Calculated properties

Q: What does r2SCAN give for neutral antisite N on the Si sublattice in Ti5Si3N in P63/mcm (36-atom host supercell)?
A: The mean outward NN displacement Δr around the defect is -0.033 Å and the maximum host-atom displacement is 0.267 Å.

Task: estimate the PBEsol result for a neutral Ti vacancy in Ti2Mg2SrO7 in Imm2 (24-atom host supercell) (remark: doubtful: the moment doesn't fit the electron count, so bands are partly filled on this k-mesh).
Answer: total magnetic moment per cell 3.875 μ_B and largest local spin magnetic moment μ_spin 0.600 μ_B

Q: What does EAM (force field) give for Ni7Fe in P-6m2?
A: The elastic stiffness coefficient c44 is 48.84 GPa and the Hill-averaged Poisson ratio is 0.309.

Q: What does PBEsol give for Al substituting for Zn (site 3 of 3) in Ca2Zn4Ga3Si in P-4m2 (1 in 12)?
A: The energy of substitution is 0.13 eV.

Measurements on RbSb (P212121) find a formation enthalpy of -100 kJ/mol (298.15 K, National Bureau of Standards selected value).
Task: estimate the r2SCAN result for RbSb in P21/c.
Answer: formation energy per atom -0.58 eV per atom

Q: What does HSE06 give for the (110) surface of rutile MoO2 in P42/mnm (9.8 Å film)?
A: The electronic density of states near the Fermi level (within about 0.2 eV) is 0.107 states/eV per atom, the spin polarization near E_F is 100 % and the largest local spin magnetic moment μ_spin is 1.552 μ_B.

Q: What does MACE-MPA-0 (machine-learned potential) give for orthorhombic inverse perovskite Sr3SiO?
A: The formation energy per atom is -1.38 eV per atom.

Q: What does r2SCAN+rVV10 give for ordered SnS0.75Se0.25Te in P3m1?
A: The electronic density of states near the Fermi level (within about 0.4 eV) is 0.256 states/eV per atom.

Task: estimate the SevenNet-l3i5 (machine-learned potential) result for a Hf-on-Ta substitution in MoW6Ta in P4/mmm (1 out of 4).
Answer: energy of substitution 0.25 eV

Task: estimate the r2SCAN result for a Re-on-Sr substitution in cubic TiSrO3 in Pm-3m (1 out of 8) (remark: doubtful: the cell's symmetry or starting geometry may have kept it from a lower structure).
Answer: total magnetic moment per cell 5 μ_B and largest local spin magnetic moment μ_spin 4.104 μ_B

Task: estimate the PET-OMAD-S (machine-learned potential) result for MoNbAs3 in Cm.
Answer: compression modulus 112 GPa

Task: estimate the PET-OMat-S (machine-learned potential) result for InIr4Sc5(110) surface in P4/mmm (8.8 Å thick).
Answer: surface formation energy 1.49 J/m2

Task: estimate the PBEsol result for the (100) surface of CdHg4Te5 in Imm2 (6.9 Å film) (remark: doubtful: the cells may differ in a second way, such as a distortion that only some of them made, so their differences needn't come from the stated change).
Answer: ionization potential 4.94 eV

Task: estimate the PBEsol result for Al2Y6N(111) surface in Fm-3m (21.9 Å thick).
Answer: electronic density of states near the Fermi level (within about 0.2 eV) 0.850 states/eV per atom

Task: estimate the r2SCAN+rVV10 result for a neutral H interstitial in KAg3CdC6N6 in P312 (34-atom cell, from the pure elements) (remark: doubtful: it includes the strain energy of another functional's geometry).
Answer: formation energy 1.52 eV

Q: What does HSE06 give for the (100) surface of Rb2CdSnTe4 in I-42m (8.8 Å film)?
A: The CBM depth below vacuum is 3.68 eV.

Task: estimate the PBEsol+DMFT result for YCu2O4 in C2/c (remark: doubtful: the cells may differ in a second way, such as a distortion that only some of them made, so their differences needn't come from the stated change).
Answer: maximum dynamically screened moment of a d shell in the paramagnetic state 0.329 μ_B and largest instantaneous d-shell moment m_inst 0.864 μ_B

Task: estimate the MACE-MPA-0 (machine-learned potential) result for Ni2Pd2Cu in Cmcm.
Answer: Voigt–Reuss–Hill shear modulus 60.97 GPa, Hill Young's modulus E_H 162.7 GPa, highest phonon frequency at q = 0 for the cell used in the calculation 222.6 1/cm, energy relative to the composition-weighted average of Pd4Cu and Ni4Cu in their I4/mmm forms 40.96 meV per atom, Hill-averaged Poisson ratio 0.334 and longitudinal sound velocity v_l (polycrystalline) 4.939 km/s

Task: estimate the optB86b-vdW result for a Cu-on-Mo substitution in D019 Co3Mo in P63/mmc (with 16.7% copper).
Answer: electronic density of states near the Fermi level (within about 0.4 eV) 1.111 states/eV per atom, spin polarization near E_F -16.03 %, total magnetic moment per cell 9.588 μ_B and largest local spin magnetic moment μ_spin 0.784 μ_B

Q: What does optB86b-vdW give for a neutral Ni vacancy in GaNi2Ca in P63/mmc (32-atom supercell, referenced to the pure elements) (remark: doubtful: it includes the strain energy of another functional's geometry)?
A: The formation energy is 0.72 eV.

Q: What does rVV10 give for a vanadium-on-Mn substitution in MnTe2 in P-3m1 (1 out of 9)?
A: The energy of substitution is -0.20 eV.

Task: estimate the HSE12 result for beta-Po.
Answer: electronic density of states near the Fermi level (within about 0.2 eV) 0.406 states/eV per atom and average electron speed at the Fermi level 21.97 10⁵ m/s

Task: estimate the HSE06 result for a Pb-on-Li substitution (6-fold site) in ordered Cs0.4Li0.6At in C2/m (1 out of 9).
Answer: lattice parameter a 17.21 Å, lattice parameter b 4.873 Å, lattice constant c 11.64 Å, average of the 6 shortest interatomic distances from the doping site 3.541 Å and ΔV_atom/V_atom 2.581 %

Task: estimate the r2SCAN result for Pt4W in I4/m.
Answer: electronic density of states near the Fermi level (within about 0.4 eV) 0.782 states/eV per atom